Simulation summary

Task: estimate the PBEsol result for zinc-blende AlP (space group F-43m) ((111) plane strained biaxially by -0.8%).
Answer: harmonic mean of the directional hole effective masses 0.347 m0, E_strained − E_unstrained 1.554 meV/atom and average in-plane stress (tensile positive) -1.519 GPa

Q: What does r2SCAN give for monoclinic AsO6VZn (space group Cm)?
A: The mean bond length between the Zn site and its 6 nearest neighbours is 2.170 Å.

Task: estimate the PBE result for a free-standing 2D crystal of CdCl4Mn (biaxially strained in plane by +2.4%).
Answer: magnetization M 0.83 μ_B/atom

Q: What does PBE give for orthorhombic O4SiTi (space group Cmmm)?
A: The effective mass of electrons is 0.84 m0.

Experimentally, HfTiO4 (orthorhombic, Pbcn) has an optical gap of 3.42 eV (nanostructure, nanocrystalline sputtered film, allowed indirect transition, optical transmission).
Q: What does HSE06 give for HfTiO4 (space group I-4m2) (at 2.5 GPa)?
A: The theoretical E_gap is 3.80 eV.

Q: What does PBEsol give for orthorhombic CrK2O4 (space group Cmcm)?
A: The theoretical E_gap is 3.10 eV.

Task: estimate the HSE06@PBE result for Cd2Zn2S3Se (space group P3m1) (-1.5% biaxial strain in the (0001) plane).
Answer: theoretical minimum direct energy gap 1.635 eV

Q: What does PBEsol give for orthorhombic Al2LuO6Sc (space group Pmma) (at a pressure of 2 GPa)?
A: The harmonic mean of the directional hole effective masses is 1.214 m0.

Q: What does MACE-MPA-0 (machine-learned potential) give for rhombohedral GeNi3Si4 (space group R3)?
A: The second-order elastic constant C11 is -84.83 GPa, the second-order elastic constant C12 is 369.9 GPa, the second-order elastic constant C13 is 121.5 GPa, the second-order elastic constant C33 is 168.6 GPa and the second-order elastic constant C44 is -247.6 GPa.

Task: estimate the PET-MAD-S 1.6 (machine-learned potential) result for InGa5AlSb7 (space group R3m).
Answer: formation energy -0.23 eV atom⁻¹

In experiments on unstrained AlAs (zinc blende, F-43m), the highest zone-centre phonon is 363 cm⁻¹ (Raman).
Q: What does GFN1-xTB (tight binding) give for WZ AlAs ((0001) plane strained biaxially by +2%) (remark: without LO-TO splitting)?
A: The highest Γ-point phonon frequency is 336 cm^-1.

Task: estimate the rev-vdW-DF2 result for trigonal Ge2SbScTe5 (space group P3m1) ((0001) plane strained biaxially by +1%).
Answer: V/N 29.5 A^3/atom